With r²SCAN, we obtain for HfZrMo4O16 in C2, monoclinic (at p = 20 GPa) a longest Hf–neighbour distance in the first coordination sphere of 2.149 Å and a volume change of -13.91 %. Calculations on Ge2MnSe4 in C2/m, monoclinic (120° spin spiral) with optB86b-vdW yield a maximum local spin moment of 2.918 μ_B. With HSE, we obtain for BaZrPbO5 in C2/c, monoclinic (+1% biaxial (100) strain at constant perpendicular cell length) a calculated lowest direct bandgap of 2.675 eV, a strain energy Es of 2.109 meV per atom and an average in-plane normal stress (+ tensile, − compressive) of 2.296 GPa. With HSE, we obtain for Pb3HgTe4 in P4/mmm, tetragonal (at p = 4 GPa) (remark: doubtful: the average over energy may be far from the value at the Fermi level itself, and can even change the other way) a density of electronic states g(E) within roughly 0.2 eV on either side of the Fermi level of 0.208 states/eV per atom. With HSE12s, we obtain for Hf2Mn in C2/m, monoclinic a calculated band gap Eg of 0.00 eV. With MACE-MPA-0 (machine-learned potential), we obtain for ordered ScW0.5Mo0.5 in P4mm, tetragonal a G_VRH of 50.97 GPa, a Young's modulus (Voigt–Reuss–Hill average) of 129.0 GPa, a single-crystal elastic constant C11 of 227.0 GPa, a single-crystal elastic constant C12 of 38.28 GPa, a single-crystal elastic constant C13 of 57.89 GPa and a single-crystal elastic constant C33 of 106.2 GPa. With r²SCAN, we obtain for YGeTaO6 in P-31c, trigonal a density of 6.641 g cm⁻³, a mean nearest-neighbour distance of 1.957 Å, an a-axis lattice constant of 5.105 Å, a lattice parameter c of 9.715 Å and a mean bond length between the Ge site and its 6 nearest neighbours of 1.903 Å. Calculations on HfScIr2 in P42/mmc, tetragonal (uniaxial strain ∥ [100]: +1.2%) with HSE yield a strain energy Es of -12.15 meV per atom and a tension-positive uniaxial stress of -2.049 GPa. Calculations on cabriite (Pd2CuSn) with MS0 yield a calculated band gap Eg of 0.00 eV. Calculations on CaCu2Al in R-3m, rhombohedral with HSE yield a heat of formation of -0.26 eV/atom. Calculations on Re3S4Te2 in P3m1 with DFT-LDA (remark: doubtful: it includes the strain energy of another functional's geometry) yield a heat of formation of -0.20 eV/atom. Calculations on MgSc2Fe in P4/mmm, tetragonal (+2% biaxial (001) strain at constant perpendicular cell length) with HSE12 yield a strain energy Es of 9.508 meV per atom and an average in-plane normal stress (+ tensile, − compressive) of 3.815 GPa. Calculations on Hf2Zn3Si in Fmmm with r²SCAN yield a density of 10.01 g cm⁻³, a mean nearest-neighbour distance of 2.568 Å, an a-axis lattice constant of 6.376 Å, a cell parameter along the b axis of 8.362 Å, a lattice parameter c of 14.47 Å and a mean bond length between the Hf site and its 14 nearest neighbours of 2.934 Å. As measured, Ba2MnO3 (Cc) at ambient pressure has a volume of 17.88 Å³/atom (diffraction). With PET-OMat-S (machine-learned potential), we obtain for Ba2MnO3 in P-3m1, trigonal (at p = 8 GPa) an average volume per atom of 16.6 Å3/atom. In the lab, GdSBr (monoclinic, P21/c) shows a density of 5.62 g/cm³ (X-ray density). With GGA-PBEsol, we obtain for GdSBr in P4/nmm a density of 6.514 g cm⁻³, a mean nearest-neighbour distance of 2.778 Å, an a-axis lattice constant of 4.298 Å, a lattice parameter c of 7.430 Å and a mean bond length between the Br site and its 8 nearest neighbours of 3.012 Å. Calculations on UCu2P2O10 in C2/m, monoclinic with PBEsol+U yield a magnetic moment of 0.00 μ_B/atom. Calculations on Ca2Pd3As in R-3m with TM yield a calculated band gap Eg of 0.00 eV. Calculations on K3SeO4F in I4/mcm, tetragonal ([100], [001] shear strain component = +1.5%) with r²SCAN (remark: doubtful) yield a hole effective mass mh* harmonically averaged over directions of 3.027 m₀. Calculations on Ba3MnSb2O6 in P-3m1 with LDA+U yield a density of electronic states g(E) within roughly 0.4 eV on either side of the Fermi level of 0.227 states/eV per atom, a spin polarization ratio near the Fermi energy of 4.80 % and a maximum local spin moment of 4.402 μ_B. With HSE, we obtain for CoAg4Al3 in Pm (on the lattice of CoAg4Cu3) a density of electronic states g(E) within roughly 0.4 eV on either side of the Fermi level of 0.259 states/eV per atom and a maximum local spin moment of 1.682 μ_B. Calculations on Cu2CoSn in R3m, rhombohedral (at p = 2.5 GPa) with GGA-PBEsol yield a magnetic moment of 0.27 μ_B/atom. With GGA-PBEsol, we obtain for V5Ge in Cmmm, orthorhombic a heat of formation of -0.21 eV/atom. With HSE, we obtain for ordered Cd0.75Hg0.25S in Amm2, orthorhombic a longest Hg–neighbour distance in the first coordination sphere of 2.622 Å. Measurements on LaLuO3 (perovskite, Pnma) find an optical gap of 5.6 eV. Calculations on LaLuO3 in Imma, orthorhombic with HSE yield a calculated lowest direct bandgap of 5.265 eV and a hole effective mass mh* harmonically averaged over directions of 0.895 m₀. Calculations on RuTeCl in P-1, triclinic with HSE (remark: doubtful: the cells may differ in a second way, such as a distortion that only some of them made, so their differences needn't come from the stated change) yield a calculated band gap Eg of 0.79 eV. Calculations on Li2CrBr4 in C2/m, monoclinic with Hartree-Fock yield a maximum local spin moment of 3.810 μ_B. Calculations on Ba2SrZr3O9 in Cmm2, orthorhombic with vdW-DF-C09 (remark: doubtful) yield a calculated lowest direct bandgap of 3.371 eV. With rev-vdW-DF2, we obtain for SnPt4S10 in C2/m, monoclinic (at p = 1.5 GPa) an average volume per atom of 18.7 Å3/atom. Calculations on Al2Si4S11 in P-1, triclinic with rev-vdW-DF2 yield a calculated band gap Eg of 1.67 eV. With HSE, we obtain for Cs2PdS2 in Cmc21 (-3.6% biaxial strain in the (100) plane) an a-axis lattice constant of 3.755 Å, a cell parameter along the b axis of 12.27 Å, a lattice parameter c of 12.38 Å, a density of 5.081 g cm⁻³, a mean nearest-neighbour distance of 2.781 Å and a d_min(S–first shell) of 2.388 Å. With AM05, we obtain for SrPdPb3 in I4mm, tetragonal an average volume per atom of 29.1 Å3/atom. Calculations on MnGe2SSe2 in Imm2, orthorhombic with r²SCAN (remark: doubtful: the gap is so narrow that the bands may be inverted) yield an electron effective mass of 0.26 m₀.